formula  symmetry  case  functional  volume [Å³/atom]  expt.
yttria (Y2O3)  P-42_1c  +2.4% biaxial strain in the (110) plane  CHGNet 0.3.0 (machine-learned potential)  19.1  unstrained Y2O3 (Ia-3): volume = 14.81 Å³/atom (diffraction)